PET-OMat-S (machine-learned potential) run on CrMoMn2Rh12 (I4/mmm, tetragonal) finished: lowest q = 0 optical phonon frequency ν_opt (minus sign if imaginary) = 92.74 cm-1
DFT (r2SCAN) run on beta-tungsten monoboride, [010] axis strained uniaxially by -1.6% finished: computed energy gap = 0.00 eV; vs experiment: unstrained WB (Cmcm): band gap 0 eV (a metal, no gap)
DFT (r2SCAN) run on MnTiF6 (P-1), -1% biaxial strain in the (010) plane (remark: doubtful) finished: electron band mass = 5.52 m_e
r2SCAN+D3(BJ) run on C8H7BrO2 (P-1, triclinic) finished: ΔE_f = -0.29 eV atom⁻¹
TM run on Pb2LiCuS2F2 (P-4m2, tetragonal) (remark: doubtful: it includes the strain energy of another functional's geometry) finished: ΔE_f = -1.37 eV atom⁻¹
DFT (r2SCAN) run on MnFe2CoNi (Fmm2, orthorhombic), [010] axis strained uniaxially by -1% finished: DOS within ~0.2 eV of E_F = 0.977 states/eV per atom, degree of spin polarisation around E_F = 5.10 %, highest spin moment of any atom = 2.614 μB
N12-SX run on Mg2CdCl6 (C2/m, monoclinic) finished: computed energy gap = 5.62 eV
DFT (r2SCAN) run on Ba2CaMoO6 (C2/m) finished: volume = 14.8 Å³/atom; vs experiment: Ba2CaMoO6 (Fm-3m): volume 14.71 Å³/atom (diffraction)
DFT (LDA) run on indium (R-3m, rhombohedral) finished: computed energy gap = 0.00 eV; vs experiment: In (I4/mmm): band gap 0 eV (a metal, no gap)
DFT (LDA) run on Mn2RuZnC (P4/mmm, tetragonal) (remark: not the ground state) finished: volume = 11.1 Å³/atom
r2SCAN+SOC run on Ti2TaC (P6_3/mmc, hexagonal) finished: volume = 14.3 Å³/atom
DFT (r2SCAN) run on RhCo2Ni (Pmm2, orthorhombic), under biaxial strain of +1.5% in the (001) plane finished: DOS within ~0.2 eV of E_F = 0.679 states/eV per atom, Fermi-surface average of v_F = 3.671 10⁵ m/s, degree of spin polarisation around E_F = -52.13 %, highest spin moment of any atom = 2.020 μB
DFT (r2SCAN) run on BaCu4Se3 (Cmcm, orthorhombic), under biaxial strain of +3% in the (100) plane finished: DOS within ~0.4 eV of E_F = 0.069 states/eV per atom, strain energy per atom = 10.05 meV per atom, average in-plane stress (tensile positive) = 2.718 GPa
PET-OMat-S (machine-learned potential) run on Ag8In3Sn (R3m, rhombohedral), uniaxial [0001] strain of +3%, laterally clamped finished: strain energy per atom = 5.761 meV per atom, σ_uniaxial (tensile > 0) = 2.787 GPa
HISS run on Zr4Mo4SiGe3 (Pm, monoclinic) finished: DOS within ~0.4 eV of E_F = 0.311 states/eV per atom
hybrid DFT (HSE06) run on double perovskite LiLa2RuO6, under biaxial strain of -1.2% in the (001) plane finished: photon energy at which the absorption coefficient reaches 10 μm⁻¹ = 3.546 eV, reflectance at 589 nm = 16.90 %, refractive index at 589 nm = 2.396, optical extinction coefficient at a wavelength of 589 nm = 0.000, refractive index at 193 nm = 2.845, optical extinction coefficient at a wavelength of 193 nm = 0.468
vdW-DF2 run on ZrMo3Se2Te6 (P3m1, trigonal), constrained to the TiMo3Se2Te6 lattice finished: DOS within ~0.4 eV of E_F = 0.318 states/eV per atom
HSE12 run on CaLaPt2Si4 (Amm2, orthorhombic), constrained to the CaLaNi2Si4 lattice finished: DOS within ~0.2 eV of E_F = 0.259 states/eV per atom
DFT (r2SCAN) run on Ca2Ir4ZnGe3 (P-4m2, tetragonal) finished: volume = 17.8 Å³/atom
HSEsol run on MoRuCoAl (Pmmm, orthorhombic), constrained to the TaRuCoAl lattice finished: DOS within ~0.2 eV of E_F = 0.254 states/eV per atom, degree of spin polarisation around E_F = 44.94 %, highest spin moment of any atom = 1.802 μB
HSE06@PBE run on AgTlGeF6 (F-43m, cubic) finished: computed energy gap = 5.05 eV
rigid-ion Morse (force field) run on anatase (titania), uniaxial [100] strain of -1.5%, laterally clamped finished: strain energy per atom = 2.947 meV per atom, σ_uniaxial (tensile > 0) = -5.673 GPa
DFT (r2SCAN) run on Hf3ZrSb2As2 (P-6m2) finished: volume = 21.8 Å³/atom
DFT-PBEsol run on Ca2AlBiO6 (I4/m) finished: volume = 11.8 Å³/atom